DFT results

Task: estimate the DFT-r2SCAN result for Re5RuN2 (rhenium ruthenium nitride) in No. 25.
Answer: volume 12.1 Å³ per atom

Task: estimate the DFT-r2SCAN result for Ge2 S14 Si1 Y6 in No. 143.
Answer: volume 21.2 Å³ per atom

Q: What does r2SCAN+rVV10 give for the Cs-Pt-In compound Cs2Pt2In in No. 71?
A: The volume is 30.1 Å³ per atom.

Task: estimate the r2SCAN+U result for CuTa12Mo11O48 (copper tantalum molybdenum oxide) in No. 69.
Answer: volume 11.9 Å³ per atom

Q: What does r2SCAN+U give for B1 Ba6 Mo5 O23 in No. 2 (without spin polarization)?
A: The volume is 17.2 Å³ per atom.

Task: estimate the DFT-r2SCAN result for Ti2PbO (titanium lead oxide) in No. 194.
Answer: volume 15.3 Å³ per atom

Q: What does DFT-HSE06 give for La2Te3O12 in C2/c?
A: The volume is 15.3 Å³ per atom.

Q: What does DFT-r2SCAN give for the Ca-La-Ga compound CaLa2Ga6 in No. 191?
A: The volume is 23.6 Å³ per atom.

Task: estimate the DFT-r2SCAN result for the Co-Ni-Al compound Co3Ni2Al5 in No. 166.
Answer: volume 11.6 Å³ per atom

Q: What does DFT-r2SCAN give for Al1 B2 O6 Y1 in No. 148?
A: The volume is 9.7 Å³ per atom.

Q: What does DFT-r2SCAN give for the Ni-Cu-Al compound NiCu2Al3 in No. 166?
A: The volume is 13.1 Å³ per atom.

Q: What does DFT-HSE06 give for mercury titanate in No. 167?
A: The volume is 11.3 Å³ per atom.

Q: What does DFT-r2SCAN give for Sc2HfN3 (scandium hafnium nitride) in No. 164?
A: The volume is 11.4 Å³ per atom.

Q: What does DFT-PBEsol give for half-Heusler NbCoGe?
A: The volume is 15.0 Å³ per atom.

Task: estimate the r2SCAN+rVV10 result for Co1 Fe1 Ge1 Sb1 Ta2 in No. 24.
Answer: volume 16.1 Å³ per atom

Task: estimate the DFT-r2SCAN result for ScF2 in P21/c.
Answer: volume 13.7 Å³ per atom

Q: What does DFT-r2SCAN give for K2Sc3InSe6 in C2/m?
A: The volume is 25.9 Å³ per atom.

Q: What does r2SCAN+rVV10 give for Ag3TaSe4 (silver tantalum selenide) in No. 121?
A: The volume is 26.3 Å³ per atom.

Q: What does DFT-r2SCAN give for PbHf7O16 in P1?
A: The volume is 11.3 Å³ per atom.

Q: What does DFT-r2SCAN give for La3Nb2N6 (lanthanum niobium nitride) in No. 139?
A: The volume is 15.2 Å³ per atom.
As measured, La3Nb2N6 (I4/mmm) has a volume of 15.17 Å³/atom (155 K, diffraction).

Task: estimate the r2SCAN+U result for Bi6Mg16O25 (bismuth magnesium oxide) in No. 12.
Answer: volume 11.9 Å³ per atom

Task: estimate the DFT-r2SCAN result for C2 Nb1 P1 Ta2 in No. 194.
Answer: volume 12.6 Å³ per atom

Task: estimate the HSE06+D3 result for ordered Cd0.75Zn0.25Te in No. 121.
Answer: volume 31.9 Å³ per atom

Q: What does DFT-r2SCAN give for the Zr-Ag-Hg compound Zr3AgHg2 in No. 65?
A: The volume is 20.8 Å³ per atom.